First-principles data

Q: What does r2SCAN+D4 give for C₄H₁₂Br₄CuN₂ in C2/c, monoclinic (P = 12 GPa)?
A: The volume per atom is 9 Å³/atom.

Q: What does GFN1-xTB (tight binding) give for ε-titanium monoxide?
A: The volume per atom is 10 Å³/atom.
When TiO (Fm-3m) is measured, the volume is 9.89 Å³/atom (diffraction).

Task: estimate the PET-OMat-S (machine-learned potential) result for the Ti-Ag compound Ti₂Ag₅ in I4/mmm, tetragonal (ε_[100] = +0.75%, uniaxial).
Answer: volume per atom 18 Å³/atom

Task: estimate the HSE06 result for Zr2RuCo in R-3m (remark: not the ground state).
Answer: volume per atom 17 Å³/atom

Task: estimate the r2SCAN result for cadmium selenate in Cmcm, orthorhombic.
Answer: volume per atom 14 Å³/atom

Task: estimate the PET-MAD-S 1.6 (machine-learned potential) result for vanadium tungsten zirconium carbide (VWZr₂C₄) in R3̄m, rhombohedral.
Answer: volume per atom 11 Å³/atom

Task: estimate the r2SCAN result for yttrium nickel germanide (Y₆NiGe₂) in P6̄2m, hexagonal (+1% (101̄0) biaxial strain).
Answer: volume per atom 25 Å³/atom

Task: estimate the HSE03 result for the Fe-Zn-Ga compound Fe₄ZnGa₃ in R3̄m, rhombohedral.
Answer: volume per atom 14 Å³/atom

Task: estimate the PBEsol result for Ba₂Na₂O₂S₄U in P1̄, triclinic (+3% (001) biaxial strain).
Answer: volume per atom 24 Å³/atom
Measurements on unstrained Ba2Na2O2S4U (P-1) find a volume of 22.92 Å³/atom (100 K, diffraction).

Task: estimate the WC result for HgPbSTe in R3m, rhombohedral.
Answer: volume per atom 34 Å³/atom

Task: estimate the PBEsol result for Cd₂GeO₆Si in R3, rhombohedral.
Answer: volume per atom 11 Å³/atom

Q: What does r2SCAN give for Al5PAs4 in R-3m?
A: The volume per atom is 18 Å³/atom.

Task: estimate the rigid-ion Morse (force field) result for lithium oxide in Pnma, orthorhombic (+3% (100) biaxial strain).
Answer: volume per atom 8 Å³/atom
Experiment gives unstrained Li2O (Fm-3m) a volume of 8.18 Å³/atom (diffraction).

Q: What does r2SCAN give for tin in Fm3̄m, cubic (remark: doubtful: the k-mesh, or the interpolation on it, may be too coarse)?
A: The volume per atom is 27 Å³/atom.
In experiments on Sn (I41/amd), the volume is 27.06 Å³/atom (298 K, diffraction).

Task: estimate the PBEsol result for the Pt-Rh-Al compound Pt₃Rh₃Al₂ in Pmmm, orthorhombic.
Answer: volume per atom 14 Å³/atom

Task: estimate the PBEsol result for the Pt-Ni compound Pt₃Ni₂ in P1̄, triclinic (antiferromagnetic order between adjacent (100) planes).
Answer: volume per atom 13 Å³/atom